{"compound": "1T-SnSSe", "system": "+2% biaxial strain in the (0001) plane", "method": "r2SCAN+D3(BJ)", "cell volume per atom [Å³/atom]": 25.1}
{"compound": "zinc monoxide (ZnO)", "system": "-1% uniaxial strain along [0001]", "method": "PET-OMAD-S+D3(BJ) (machine-learned potential)", "cell volume per atom [Å³/atom]": 11.6, "expt.": "unstrained ZnO (P63mc): volume = 11.90 Å³/atom (293 K, diffraction)"}
{"compound": "gallium monoarsenide (GaAs)", "system": "+3% biaxial strain in the (001) plane", "method": "CHGNet 0.3.0+D3(BJ) (machine-learned potential)", "cell volume per atom [Å³/atom]": 22.5, "expt.": "unstrained GaAs (F-43m): volume = 22.59 Å³/atom (diffraction)"}
{"compound": "alpha-quartz silicon(IV) oxide", "system": "+3.6% uniaxial strain along [0001]", "method": "PET-MAD-S 1.6 (machine-learned potential)", "cell volume per atom [Å³/atom]": 13.0, "expt.": "unstrained SiO2 (P3221): volume = 12.54 Å³/atom (diffraction)"}